HSE06@PBE gives ordered Sn0.25Si0.75O2 (space group C2/m, monoclinic) (-2% uniaxial strain along [010]) a calculated smallest valence-to-conduction band gap at the same k-point of 5.599 eV.
r2SCAN+rVV10 gives CoNiSi2 (space group P2_1, monoclinic) (+2% uniaxial strain along [001]) a density of states within about 0.2 eV of the Fermi energy of 0.391 states/eV per atom.
PET-MAD-S 1.6 (machine-learned potential) predicts that Mg2La (space group Cmcm, orthorhombic) has an average volume per atom of 28 Å³ per atom. Measurements on Mg2La (Fd-3m) find a volume of 28.49 Å³/atom (295 K, diffraction).
rev-vdW-DF2 gives ordered GeS0.5Se0.25Te0.25 (space group Pm, monoclinic) (-1% biaxial strain in the (001) plane) a calculated band gap of 0.5 eV.
r2SCAN+rVV10 gives InScAsCl (space group R3m) a calculated band gap of 1.5 eV.
DFT-PBE predicts that cubic antiperovskite Cu3PdN (+3% biaxial strain in the (110) plane, other dimensions held) has an average nearest-neighbor distance ⟨dNN⟩ of 2.135 angstrom, a shortest center-to-vertex distance in the N coordination polyhedron of 1.974 angstrom and a longest N bond length in the first coordination shell of 2.003 angstrom.
PBE+D3 predicts that KBe2BO3F2 (space group R-3c, rhombohedral) has a calculated band gap of 6.2 eV. Experiment gives KBe2BO3F2 (R32) an optical gap of 8.43 eV (UV absorption edge).
DFT-PBEsol gives MgZn2O3 (space group Imm2) (+3.6% shear strain between [001] and [100]) a total energy per atom referenced to zero strain of 3.099 meV per atom and a shearing stress of 2.352 GPa.
DFT (r2SCAN) gives Al3PAs2 (space group P3m1) (+1.5% biaxial strain in the (0001) plane, other dimensions held) a total energy per atom referenced to zero strain of 5.951 meV per atom and a mean in-plane stress (negative in compression) of 2.837 GPa.
DFT-PBE predicts that HfTiSi4 (space group Amm2) has a unit-cell parameter a of 3.617 angstrom, a b-axis lattice constant of 3.612 angstrom, a lattice constant c of 14.13 angstrom, a ρ_calc of 6.093 g cm⁻³ and an average nearest-neighbor distance ⟨dNN⟩ of 2.537 angstrom.
DFT-PBE gives rock-salt ScN (space group Fm-3m) (+1.5% biaxial strain in the (001) plane) (remark: without LO-TO splitting) a top zone-centre optical mode of 313 cm⁻¹. When ScN (Fm-3m) is measured, the highest zone-centre phonon is 340.7 cm⁻¹ (film, spectroscopic ellipsometry).
optB88-vdW predicts that NaYZr2O6 (space group Fm-3m) (remark: doubtful: it includes the strain energy of another functional's geometry) has a heat of formation of -3.3 eV atom⁻¹.
DFT (LDA) gives Zr2InC MAX phase (space group P6_3/mmc, hexagonal) (+1.5% biaxial strain in the (0001) plane) a density of states within about 0.2 eV of the Fermi energy of 0.293 states/eV per atom, a total energy per atom referenced to zero strain of 7.282 meV per atom and a mean in-plane stress (negative in compression) of 4.325 GPa.
revPBE predicts that PtSn4 (space group Ccce, orthorhombic) (+2% biaxial strain in the (001) plane) has an average volume per atom of 26 Å³ per atom. Measurements on unstrained PtSn4 (Ccce) find a volume of 23.39 Å³/atom (diffraction).
SevenNet-0 (machine-learned potential) gives ordered CsGeCl1.5Br1.5 (space group Cm, monoclinic) (+2.4% biaxial strain in the (001) plane) a total energy per atom referenced to zero strain of 1.913 meV per atom and a mean in-plane stress (negative in compression) of 0.332 GPa.
DFT-PBEsol predicts that In4NSb3 (space group P-4m2, tetragonal) has a density of states within about 0.2 eV of the Fermi energy of 0.222 states/eV per atom, a GH of 15.89 GPa, an aggregate Young's modulus Y (VRH) of 43.39 GPa, a C11 of 71.70 GPa, a C12 of 48.60 GPa and a C13 of 44.18 GPa.